According to r²SCAN+rVV10, C5H11F3N2 (space group #2) has a volume of 8.2 Å³ per atom. Measurements on it find a volume of 8.90 Å³/atom (100 K, diffraction).